compound, symmetry, system, theory, remark, result, experiment
rock-salt aluminum nitride, -, "(001) surface, slab thickness = 12.2 Å", HSE06, -, ionization potential 5.56 eV, "AlN (P63mc): ionisation energy 9.5 eV (air-exposed epitaxial film, unchanged after sputter and anneal, synchrotron ARUPS)"
cadmium metastannate, "R32, rhombohedral", "Cd-site Al, 1 out of 6", PBEsol, doubtful, substitutional energy -3.27 eV, -
PbFCl-type BaFI, -, -, HSE06@PBE, -, calculated largest Eg near the Fermi energy 5.024 eV; calculated HOMO-LUMO energy gap ΔEHL 5.024 eV, -
AuSn₂, "Fm3̄m, cubic", -, LDA, -, cell parameter a 6.627 Å; density 9.915 g cm⁻³; mean nearest-neighbour (NN) spacing 2.869 Å; shortest nearest-neighbor distance 2.869 Å, "AuSn2 (ε, orthorhombic, Pbca): density 10.07 g/cm³"
AlInO3, R3c, -, PBEsol, -, V/N 10.2 A^3/atom, -
Sn3SiGe4, P-43m, -, PBE, -, V/N 27.8 A^3/atom, -
CuHf₂Sb₃, "P4̄m2, tetragonal", "Cu-site Co, 1 out of 4", PBE, -, DOS within ~0.4 eV of EF 0.579 states/eV per atom, -
Ba₂ZrPbO₆, "P4/mmm, tetragonal", "Zr-site In, 1 out of 4", PBE, -, cell parameter a 6.061 Å; unit cell dimension c 4.301 Å; average distance from the impurity site to the 6 nearest atoms 2.169 Å; lattice volume change on a per-atom basis 0.886 %, -
C54-titanium disilicide, -, "(001) surface, slab thickness = 4.3 Å", RPBE, -, calculated band gap 0.00 eV, "bulk TiSi2 (face-centred orthorhombic, Fddd): band gap 0 eV (a metal, no gap)"
GeBi₂Te₄, "I4̄m2, tetragonal", -, PET-OMAD-S (machine-learned potential), -, E_form -0.05 eV per atom, "GeBi2Te4 (R-3m): formation enthalpy -149.8 kJ/mol (powder, 298 K, EMF of concentration cells)"
ordered In₀.₅Al₀.₅P₀.₅As₀.₅, "P3m1, trigonal", "(112̄0) surface, slab thickness = 8.2 Å", PBE, -, E_vac − E_CBM 3.82 eV, -
ordered Ge₁.₅Sn₁.₅N₄, "R3̄m, rhombohedral", -, r2SCAN, -, cell parameter a 6.122 Å; unit cell dimension c 14.96 Å, -
fcc lanthanum, -, "(001) surface, slab thickness = 15.4 Å", PET-OMAD-S (machine-learned potential), -, surface formation energy 0.57 J m-2, -
ordered In₀.₅Ga₀.₅BN₂, "I4̄, tetragonal", "neutral In-on-B antisite defect (site 2 of 2), 32-site supercell, all Δμ = 0 relative to the elemental phases", WC, doubtful: it includes the strain energy of another functional's geometry, energy of formation 6.23 eV, -
Y₂Sc₃N₅, "C2/m, monoclinic", "Sc-site Hf (site 1 of 2), 1 out of 9", PBEsol, doubtful, substitutional energy -0.91 eV, -
Bi2InSbTe6, -, "neutral Sb-on-Bi antisite (site 1 of 2) in a sheet, 20-atom cell, from the pure elements", SevenNet-0 (machine-learned potential), -, energy of formation 0.26 eV, -